First-principles data

According to DFT (PBE), maldonite (Au₂Bi) has a net magnetic moment μ of 0.00 Bohr magnetons per atom.
At the r²SCAN+rVV10 level, the (0001) surface of BaBeSi [P63/mmc] shows an electron work function of 1.69 eV.
At the r2SCAN meta-GGA level, B₄Rh₄Y [#137] shows a mean atomic volume of 11.6 A^3/atom. Experimentally, it has a volume of 11.59 Å³/atom (diffraction).
According to r2SCAN meta-GGA, the (001) surface of Ir5InGa4 [P4/mmm] has an electron work function of 3.73 eV.
At the r²SCAN+rVV10 level, N₇Y₈ [#225] shows an E_form of -1.88 eV/atom.
According to r²SCAN+rVV10, H₂NaPd₃ [#65] has an E_form of -0.19 eV/atom.
At the DFT (PBE) level, the (211) surface plane of CaPt [#221] shows a surface energy per unit area of 0.87 J m-2.
At the HSE06 hybrid DFT level, CsErS2 [R-3m] (remark: 4f levels left out) shows a calculated minimum direct band gap of 3.69 eV.
At the RPBE level, the (11-20) surface of Ni2In3 [P-3m1] shows a hydrogen adsorption energy calculated with the RPBE functional of -0.20 eV, a RPBE adsorption energy of CO of -1.17 eV and a RPBE adsorption energy difference ΔE_H − ΔE_CO of 0.97 eV.
At the DFT (PBEsol) level, ⅓ Cl + ⅓ F + ⅓ H on the Si face of 3C-SiC(111) at −2% strain shows an energy change upon grafting of -0.611 eV per site.
At the DFT (PBE) level, CaB₂ (calcium diboride) [#191] shows an E_form of -0.14 eV/atom.
At the r²SCAN+rVV10 level, At₂CY₂ [#166] shows an E_form of -1.01 eV/atom.
At the VASP (PBEsol with hybrid band edges) level, diamond (C) doped with boron to 10^19.65 cm⁻³ at a growth temperature of 1700 °C (remark: in holes, at the solubility limit) shows a log₁₀ of the upper limit on doping in cm⁻³ of 17.76.
According to DFT (PBE), Cu₈Rb₃S₆ [#12] has a calculated bandgap of 0.00 eV. Experiment gives Cu8Rb3S6 (C2/m) a band gap of 0 eV (metallic, no gap).
At the DFT (PBE) level, the 2.5 nm HfO₂ film on 0.5 nm SiO₂ with a top electrode of TaC, 3 C in the oxygen atomic layer and 4 W in the contact layer shows an interface separation work (W_sep) of 8.37 J m-2.
According to r2SCAN meta-GGA, ordered Na₀.₅Li₀.₅TaO₃ [#146] has a net magnetic moment μ of 0.00 Bohr magnetons per atom.
According to HSE06 hybrid DFT, ordered CsSe₀.₅S₀.₅ [#26] has a calculated bandgap of 2.54 eV.
According to r2SCAN meta-GGA, Cs₂Pb₂S₃ [#199] has a mean atomic volume of 42.7 A^3/atom.
According to r²SCAN+rVV10, inverse spinel magnesium orthostannate [#74] has a density ρ of 4.79 g cm⁻³, a ΔE vs. competing phases of 10 meV atom⁻¹ and an E_coh per atom of 5.20 eV/atom. In the lab, Mg2SnO4 (Fd-3m) shows a density of 4.74 g/cm³.
At the r2SCAN meta-GGA level, AgBa₂Ir₃ [#166] shows an E_form of -0.12 eV/atom.
At the VASP (LAK) level, the cation-first junction between Al₃InAsSb₃ and underlying Ga₃InSb₄ held at +0% strain (remark: positive if it keeps its carrier in the second material) shows a valence band edge offset of 0.412 eV and a conduction band edge offset of 0.225 eV.
According to r2SCAN meta-GGA, AcAsO4 [P21/c] has a density ρ of 6.80 g cm⁻³, a ΔE vs. competing phases of -384 meV atom⁻¹ and an E_coh per atom of 5.61 eV/atom.
According to DFT (PBE), Pd(100) strained by −2% and exposed to Cu at a flux of 2 ML/s at 400 K has a terrace migration energy E_m of 0.634 eV and a total barrier for downward step crossing of 0.487 eV.
At the r2SCAN meta-GGA level, EuLiP₂Pt₂ [#164] shows a density ρ of 10.00 g cm⁻³, a ΔE vs. competing phases of 54 meV atom⁻¹, an E_coh per atom of 4.66 eV/atom and a D(E_F) of 0.58 per eV per atom.